According to HSE06, FeInO<sub>4</sub> in I4<sub>1</sub>md (on the lattice of FeAlO4) has a calculated smallest direct gap of 2.036 eV and a largest spin moment on one atom of 2.307 μB. According to PBEsol+D3(BJ), Ag2CdSiSe3Te in Cm has a calculated smallest direct gap of 0.239 eV. According to PBEsol, Ba2Zn4Si3GeO14 in Pm has a calculated smallest direct gap of 3.339 eV. At the HSE06+D3(BJ) level, selenium (Se) in C2/c (+0.5% biaxial strain in the (001) plane) shows a calculated smallest direct gap of 1.823 eV. Experiment gives unstrained Se (P3221) a smallest direct gap of 1.95 eV (at an unstated temperature). At the HSE06 level, SnBiSbTe<sub>4</sub> in P2<sub>1</sub>/m (on the lattice of GeBiSbTe4) shows a calculated smallest direct gap of 0.536 eV. At the SCAN level, normal spinel magnesium aluminate (-0.5% biaxial strain in the (110) plane) shows a calculated smallest direct gap of 6.202 eV. According to HSE06+D3, monoclinic benzene (C<sub>6</sub>H<sub>6</sub>) in P2<sub>1</sub>/c (at 1 GPa) has a calculated smallest direct gap of 5.330 eV. According to HSE06, Pb<sub>3</sub>CdS<sub>4</sub> in P-43m has a calculated smallest direct gap of 1.925 eV and a median energy of the optical transitions of 5.148 eV. At the PBEsol level, Sn<sub>2</sub>TiO<sub>4</sub> in P4<sub>2</sub>/mbc shows a calculated smallest direct gap of 1.082 eV. In experiments on it, the optical gap is 1.5 eV (roughly, the onset of the photovoltage, at an unstated temperature, by surface photovoltage spectroscopy, on a powder). At the HISS level, C<sub>4</sub>H<sub>4</sub>N<sub>8</sub> in P2<sub>1</sub>/c shows a calculated smallest direct gap of 3.944 eV. According to HSE12s, urea (CH<sub>4</sub>N<sub>2</sub>O) has a calculated smallest direct gap of 6.818 eV and a hole mass (harmonic mean over directions) of 4.616 m_e. As measured, CH4N2O (P-421m) has an optical gap of 6.18 eV (optical data). At the HSE06 level, yttrium(III) selenide (Y<sub>2</sub>Se<sub>3</sub>) in P-3m1 shows a calculated smallest direct gap of 2.296 eV, an elastic constant C11 of 80.52 GPa, an elastic constant C12 of 50.65 GPa, an elastic constant C13 of 59.39 GPa, an elastic constant C33 of 38.89 GPa and an elastic constant C44 of 36.33 GPa. At the HSE06@PBE level, Hf<sub>2</sub>N<sub>2</sub>O in C2/m (+2% biaxial strain in the (001) plane, other dimensions held) shows a calculated smallest direct gap of 3.569 eV. According to DD-r2SCANH, CsCl-type barium sulfide has a calculated smallest direct gap of 2.903 eV. In experiments on BaS (NaCl structure, Fm-3m), the smallest direct gap is 3.94 eV (2 K, at X). According to HSE06, chalcopyrite CuInS2 in I-42d (at 1.5 GPa) has a calculated smallest direct gap of 1.388 eV. When CuInS2 (I-42d) at ambient pressure is measured, the band gap is 1.53 eV (bulk). According to GLLB-SC, K2PbCl4 in C2/m (+1.6% biaxial strain in the (001) plane) has a calculated smallest direct gap of 5.822 eV. According to LDA, C<sub>5</sub>H<sub>7</sub>N<sub>11</sub>O<sub>6</sub> in P-1 (at 1 GPa) has a calculated smallest direct gap of 1.525 eV. At the HSE06+D3(BJ) level, C<sub>8</sub>H<sub>21</sub>NO<sub>4</sub>S in P-1 shows a calculated smallest direct gap of 7.718 eV. At the HSE06+D3(BJ) level, C10H8BCl2N2 in P-1 shows a calculated smallest direct gap of 0.422 eV. At the PBEsol level, Ba<sub>2</sub>MgS<sub>3</sub> in P-3m1 shows a calculated smallest direct gap of 2.311 eV. According to DD-r2SCANH, NaScAg<sub>2</sub>Cl<sub>6</sub> in R3 (at 1.5 GPa) has a calculated smallest direct gap of 5.757 eV. According to SCAN+rVV10, C<sub>10</sub>H<sub>16</sub>N<sub>2</sub>O<sub>3</sub>S<sub>4</sub> in C2/c has a calculated smallest direct gap of 3.088 eV. At the MS2 level, ScAg<sub>3</sub>As<sub>2</sub>O<sub>8</sub> in C2/m (+0.8% biaxial strain in the (100) plane) shows a calculated smallest direct gap of 1.256 eV. According to HSE06+D3(BJ), CH<sub>6</sub>N<sub>3</sub>O<sub>4</sub>Re in P-1 (at 2 GPa) has a calculated smallest direct gap of 4.657 eV and a median energy of the optical transitions of 9.617 eV.